DFT results

Sn3SrBa2O9 (space group #65) by LDA (remark: doubtful: it includes the strain energy of another functional's geometry) → formation enthalpy -2.57 eV/atom
Y4RuNi3 (space group I4/mmm), I4/mmm order with 50% unlike pairs by r²SCAN+rVV10 → formation enthalpy -0.34 eV/atom
CdMgSeTe (space group R3m) by PET-OMat-S+D3(BJ) (machine-learned potential) → VRH shear modulus G 12.95 GPa, isotropic Young's modulus in the Voigt–Reuss–Hill (VRH) scheme 35.29 GPa, elastic stiffness constant C11 66.08 GPa, elastic stiffness constant C12 35.02 GPa, elastic stiffness constant C13 29.77 GPa, elastic stiffness constant C33 64.28 GPa
ordered Cs0.75Rb0.25Cl (space group #229) by LDA → directionally averaged hole effective mass (harmonic mean) 1.057 mₑ
Bi2CdPb2 (space group #139) by LDA → formation enthalpy 0.27 eV/atom
InV2N (space group #194) by LDA → density of states within about 0.2 eV of the Fermi energy 0.785 states/eV per atom
AgPd2Mg (space group #225) by AM05 → bulk modulus 128 GPa
AuMgBa6 (space group #139) by vdW-DF-cx → density of states within about 0.2 eV of the Fermi energy 1.217 states/eV per atom
Al3NiCoIrZr3 (space group #174) by r²SCAN → unit-cell parameter a 7.025 Å, unit-cell parameter c 3.416 Å, ρ 7.558 g/cm^3, average distance from each atom to its closest neighbor 2.573 Å
ZnFe2O4 (space group Imma) by r²SCAN → speed of sound (shear waves, polycrystal) 3.577 km s⁻¹, Debye temperature from elastic constants 545.7 K [experimental value: ZnFe2O4 (Fd-3m): transverse speed of sound 3.743 km/s (Hill average of ultrasonic elastic constants of Li et al.), Debye temperature 518.8 K (single crystal, from elastic constants, from ultrasonic elastic constants of Watanabe et al.)]
Co2Cu3Al4 (space group Pmmm) by EAM (force field) → mean atomic volume 16.1 A^3/atom
Cu9Pd2Pt (space group #139), I4/mmm chemical order, 56% hetero-pairs by N12 (remark: doubtful: it includes the strain energy of another functional's geometry) → ΔE vs. P4/mmm order -1.759 meV atom⁻¹